DFT results

PBE+D3(BJ) predicts that P replacing S (site 1 of 3) in ordered MoS₁.₅Se₀.₅ (space group P3m1) (16.7% P) has a cell parameter a of 3.186 Å, a cell length c of 12.00 Å, an average nearest-neighbor distance at the 3-coordinate dopant site of 2.425 Å and a relative change in volume per atom of -1.436 %.
DFT-PBEsol gives germanium triphosphide (GeP₃) (space group R3̄m) a cell parameter a of 7.052 Å, a cell length c of 9.502 Å, a D_calc of 4.030 g/cc, a mean NN distance of 2.296 Å and a minimum interatomic distance of 2.240 Å. When GeP3 (R-3m) is measured, a = 7.05, c = 9.932 Å (diffraction).
DFT (LDA) predicts that scandium aluminum indium nitride (Sc₃AlIn₂N₆) (space group C2/m) has a cell parameter a of 9.924 Å, a b of 4.429 Å, a cell length c of 6.271 Å, a D_calc of 6.050 g/cc, a mean NN distance of 2.146 Å and a conventional unit cell angle β of 108.7 degrees.
DFT-PBEsol gives B substituting for Si (site 4 of 5) in SnSi5 (space group P-3m1) (1 in 30) a cell parameter a of 3.908 Å, a cell length c of 19.59 Å, an average nearest-neighbor distance at the 4-coordinate dopant site of 2.184 Å and a relative change in volume per atom of -2.386 %.
DFT-PBE predicts that Si substituting for C in Ti3AlC2 (space group P63/mmc) (1 in 16) has a cell parameter a of 3.109 Å, a cell length c of 18.72 Å, an average nearest-neighbor distance at the 6-coordinate dopant site of 2.328 Å and a relative change in volume per atom of 2.249 %.
DFT-PBEsol gives Zr₂HfCN₂ (space group P3m1) a cell parameter a of 3.236 Å and a cell length c of 7.918 Å.
DFT-PBEsol predicts that Sr replacing Ba in barium hydride (BaH₂) (space group Fm3̄m) (1 in 16) has a cell parameter a of 6.243 Å, an average nearest-neighbor distance at the 8-coordinate dopant site of 2.592 Å and a relative change in volume per atom of -1.426 %.
PBE+D3(BJ) predicts that SnPtS2Se2 (space group P3m1) has a cell parameter a of 3.710 Å, a cell length c of 10.72 Å, a D_calc of 6.964 g/cc, a mean NN distance of 2.546 Å and a Se–neighbour distance averaged over the 3 closest atoms of 2.593 Å.